Calculated properties

* Pb3Cd2SeTe4 (R-3m), (11-20) surface, 4.4 Å film: GGA-PBE (remark: doubtful: it includes the strain energy of another functional's geometry) surface energy 0.15 J/m^2
* H4NF (P63mc): HSEsol computed smallest direct gap 8.205 eV
* gallium antimonide, thin (112̄0)-oriented layer, about 8 Å thick, with P for the outermost Sb: LDA ionization potential (IP) 5.44 eV
* aluminum indium arsenide Al₅InAs₆ (Cm): MACE-MPA-0+D3(BJ) (machine-learned potential) volume 23.6 A^3/atom
* intermetallic CuAu₂ (C2/c): GGA-PBEsol closest atom–atom distance 2.685 angstrom
* SnSc2Te4 (R-3m), neutral Sc-on-Sn antisite, 28-atom cell, from the pure elements: rev-vdW-DF2 defect formation enthalpy ΔHf -1.41 eV
* GeS2 (P42/nmc): LDA computed smallest direct gap 1.022 eV
* WMoSe4 (P-6m2), Fe substituting for Mo, under -1.6% of biaxial strain in the (0001) plane, 1 in 4: PBE+D3(BJ) unit cell dimension a 3.227 angstrom, lattice constant c 12.79 angstrom, average distance from the dopant site to its 6 nearest neighbors 2.446 angstrom, per-atom volume change ΔV/V0 -0.324 %
* magnesium oxide, (110)-oriented surface, 7.5 Å film: LDA electron affinity χ 3.11 eV [experiment: MgO (Fm-3m): electron affinity 1 eV]
* Na10In2Se7S (Pm): HSE06@PBE computed bandgap energy 2.38 eV
* magnesium zinc oxide MgZnO₂ (P3m1), (112̄0)-oriented surface, 8.2 Å film: PBE+D3(BJ) electron affinity χ 3.65 eV
* Zn₂PI (P3m1), (112̄0)-oriented surface, 8.1 Å film: HSE06@PBE computed bandgap energy 2.83 eV
* intermetallic RuCoNiAl (F4̄3m): GGA-PBEsol elastic stiffness constant C12 202.7 GPa, elastic stiffness constant C44 156.2 GPa, highest spin moment of any atom 0.969 μ_B, Poisson's ratio (Hill) 0.348
* In2PN (P-4m2), neutral P vacancy, 32-atom cell, from the pure elements: r²SCAN (remark: doubtful: it includes the strain energy of another functional's geometry) defect formation enthalpy ΔHf 1.36 eV
* Mg₃SbBi (P3m1), In_Mg (next to 3 Bi and 3 Sb), under -0.8% of biaxial strain in the (0001) plane, 1 in 18: PET-MAD-S 1.6 (machine-learned potential) substitution energy 0.93 eV
* orthorhombic BaI2 (Pnma), (001) surface, 10.8 Å film: HSE06@PBE computed bandgap energy 5.04 eV
* α-beryllium chloride: LDA (remark: doubtful: it includes the strain energy of another functional's geometry) formation energy -1.61 eV per atom [experiment: formation enthalpy -494 kJ/mol (SiS2 type)]
* smithsonite (ZnCO3) (R-3c): PBEsol+D3(BJ) volume 9.3 A^3/atom [experiment: volume 9.39 Å³/atom (diffraction)]
* In₄NPAs₂ (P1), V_N⁰, 32-atom cell: PBE+D3 computed E_LUMO − E_HOMO 0.000 eV
* strontium calcium telluride SrCaTe₂ (P4/mmm), (110)-oriented surface, 16.2 Å film: LDA (remark: doubtful: it includes the strain energy of another functional's geometry) surface energy 0.39 J/m^2
* manganese aluminum boride MAB phase, Fe_Mn, 1 in 10: PET-OMat-S (machine-learned potential) substitution energy 0.37 eV
* SZO (Pnma), (100)-oriented surface, 8.7 Å film: PW91 ionization potential (IP) 5.58 eV
* Mo₂S₃Se (C2/m), nanosheet, 1 layer: LDA (remark: doubtful) electron affinity χ 3.85 eV
* hafnium monosilicide (P6₃/mmc), (101̄0)-oriented surface, 13.0 Å film: GGA-PBE surface energy 1.34 J/m^2